1. trigonal AuIn₂Pt [P-3m1]: PBEsol volume 21.0 Å³ per atom
2. Ca2CdIBr5 [Cm], +2.4% uniaxial strain along [010], other dimensions held: HSE06+D3(BJ) lowest optical phonon at the zone centre (negative if imaginary) 30.46 cm⁻¹
3. Sc2AsPS8 [P1]: LDA hole mass (harmonic mean over directions) 1.196 m_e, energy of mixing from ScPS4 and ScAsS4 in the P-1 structure 2.714 meV/atom
4. LiNbO3-type O₃TiZn, (0001)-plane biaxial strain: -3%: r2SCAN volume 9.9 Å³ per atom
5. SnSi5 [I-4m2], +3.6% uniaxial strain along [110], other dimensions held: GFN1-xTB (tight binding) energy relative to the unstrained cell 10.54 meV/atom, uniaxial stress, positive in tension 3.916 GPa
6. HfSiO4 [I41/amd]: r2SCAN0 calculated band gap 8.40 eV; vs expt.: HfSiO4 (amorphous): band gap 6.0 eV
7. orthorhombic AsIn₄NSb₂ [Pmm2]: HSE06 bulk modulus 57 GPa
8. tetragonal AgBeCuGeTe₄ [I-4]: HSE06 transverse speed of sound in a polycrystal 2.012 km/s, elastic Debye temperature 222.3 K
9. cubic ClK₂O₆Sc [Fm-3m]: HSE06 calculated smallest direct gap 2.514 eV
10. WCo3Al2 [P4/mmm], -1.5% biaxial strain in the (001) plane: HSE06 lowest optical phonon at the zone centre (negative if imaginary) 124.7 cm⁻¹
11. Mg3CuAl3Si2 [P-62m]: PBEsol lowest optical phonon at the zone centre (negative if imaginary) 147.8 cm⁻¹, resistivity from phonons at 300 K (in the basal plane) 17.87 μΩ cm, resistivity from phonons at 300 K (along c) 13.64 μΩ cm, electron-phonon coupling constant λ 0.387, electrons' mean free path at 300 K 9.745 nm
12. trigonal ordered PtS₀.₅SeTe₀.₅ [P3m1]: HSE06 (remark: doubtful: it includes the strain energy of another functional's geometry) formation energy -0.42 eV per atom
13. tetragonal N₂STi₂ [I4/mmm], using the Hf₂N₂S cell parameters: r2SCAN mean distance to the nearest neighbour 2.179 Å, mean distance from the Ti site to its 5 nearest neighbours 2.179 Å
14. In3AsS3 [Cm], +4.5% uniaxial strain along [001], other dimensions held: HSE06 (remark: without LO-TO splitting) highest zone-center phonon 348 cm⁻¹
15. CdMg2STe2 [C222]: vdW-DF volume 29.1 Å³ per atom
16. CsCl-type CoSi: HSE12s density of states within about 0.2 eV of the Fermi level 0.117 states/eV per atom, spin polarisation near the Fermi level 37.19 %, largest spin moment on one atom 1.194 μB
17. rhombohedral Al₂As₆Ga₅N [R3m]: PBEsol bulk modulus 74 GPa
18. hexagonal SeSn [P6₃mc]: HISS calculated band gap 0.37 eV; vs expt.: SeSn (Pnma): band gap 0.88 eV (polycrystal, 95% dense, UV-Vis-NIR reflectance)
19. CsRb2AuF4 [Imm2]: LDA volume 19.9 Å³ per atom
20. C15 Cr₂Nb, -0.8% axial strain in the [001] direction: HISS+SOC volume 13.4 Å³ per atom; vs expt.: unstrained Cr2Nb (Fd-3m): volume 14.13 Å³/atom (diffraction)
21. trigonal CdF₆NaSc [P3]: r2SCAN lowest optical phonon at the zone centre (negative if imaginary) 37.62 cm⁻¹
22. tetragonal Bi₂OSr₄ [I4/mmm]: AM05 highest zone-centre vibration of the computed cell 271.2 cm⁻¹
23. monoclinic HRbS [P2₁/m], (010)-plane biaxial strain: -0.75%: LDA volume 23.5 Å³ per atom
24. rhombohedral ordered In₀.₄Al₀.₆P₀.₄Sb₀.₆ [R3m], under 0.5 GPa: AM05 calculated band gap 0.00 eV